First-principles data

Formula; Symmetry; Case; Theory; Remark; Result; experiment
cubic ordered Hf₀.₅Zr₀.₅Mo₂; F4̄3m, cubic; -; DFT-PBE; -; "lattice parameter along the a axis 7.590 Å; crystal density 9.928 g/cm³; average nearest-neighbour interatomic distance 2.838 Å; distance from hafnium to the closest atom in its first coordination shell 3.147 Å; largest Hf–ligand distance in the first coordination shell 3.286 Å"; -
Cu2CoSn; Fm-3m; -; optB86b-vdW; -; "DOS near E_F (about ±0.2 eV) 0.812 states/eV per atom; mean Fermi velocity ⟨v_F⟩ 3.745 10⁵ m/s; degree of spin polarisation around E_F -43.84 %; largest atomic spin magnetic moment 0.852 Bohr magnetons"; -
rhombohedral TaLaPb₂O₆; R3̄, rhombohedral; -; DFT-PBE; doubtful; hole eff. mass (directional harmonic avg.) 0.786 m_e; -
4H-silicon; P6₃/mmc, hexagonal; -; PET-OMat-S (machine-learned potential); -; K_0 90 GPa; Si (diamond, Fd-3m): bulk modulus 98 GPa
hexagonal sodium selenide (Na₂Se); P6₃/mmc, hexagonal; lattice parameters set to Na₂S values; DFT-r2SCAN; -; "single-crystal elastic constant C33 50.02 GPa; single-crystal elastic constant C44 23.49 GPa"; -
AgCuGeS3; Cm; -; DFT-PBE; -; average distance from the S site to its 4 nearest neighbors 2.394 Å; -
tetragonal ordered Ba₀.₅Sr₀.₅HfO₃; P4/mmm, tetragonal; sheared by +6.75% between the [001] and [110] axes; DFT-r2SCAN; -; "average nearest-neighbour interatomic distance 2.219 Å; distance from oxygen to the closest atom in its first coordination shell 2.042 Å; largest O–ligand distance in the first coordination shell 2.095 Å"; -
rhombohedral SnCo₃PtS₂; R3̄m, rhombohedral; uniaxial strain ∥ [0001]: -1.6%; DFT-PBEsol; -; volume per atom 14 Å³ per atom; -
hexagonal zinc germanium nitride (ZnGeN₂); P6̄m2, hexagonal; -; vdW-DF-cx; -; volume per atom 13 Å³ per atom; ZnGeN2 (Pna21): volume 11.40 Å³/atom (diffraction)
orthorhombic ordered Mg₀.₅Cd₀.₅S₀.₂₅Se₀.₂₅Te₀.₅; Pmm2, orthorhombic; -1% equibiaxial strain in (001); DFT-PBE; -; volume per atom 30 Å³ per atom; -
monoclinic CoFe₆; C2/m, monoclinic; +0.8% equibiaxial strain in (001); DFT-PBE; -; "largest Fe–ligand distance in the first coordination shell 2.494 Å; strain perpendicular to the (001) plane -0.545 %"; -
HfS3; -; sheet, +0.8% biaxial strain in its plane; DFT-r2SCAN; -; "strain energy 1.115 meV atom⁻¹; mean normal membrane stress (tension positive) 1.087 N/m"; -
cubic CuCs₂F₆; Fm3̄m, cubic; uniaxial strain ∥ [111]: -3%, transverse dimensions constant; vdW-DF-cx; -; magnetization M 0.0 μB/atom; -
Nb; Im-3m; -; WC; -; "DOS near E_F (about ±0.2 eV) 1.489 states/eV per atom; mean Fermi velocity ⟨v_F⟩ 5.684 10⁵ m/s"; -
tetragonal SnSi₂; I4̄m2, tetragonal; -0.8% equibiaxial strain in (110); DFT-r2SCAN; -; "lattice parameter along the a axis 4.104 Å; unit-cell parameter c 17.37 Å; crystal density 3.970 g/cm³; average nearest-neighbour interatomic distance 2.486 Å; distance from tin to the closest atom in its first coordination shell 2.560 Å; largest Sn–ligand distance in the first coordination shell 2.569 Å"; -
rhombohedral ordered In₀.₅Ga₁.₅O₃; R3̄, rhombohedral; R3̄-ordered, unlike-pair fraction 50%; DFT-PBEsol; -; energy difference ΔE with respect to the R3 ordered configuration 8.909 meV atom⁻¹; -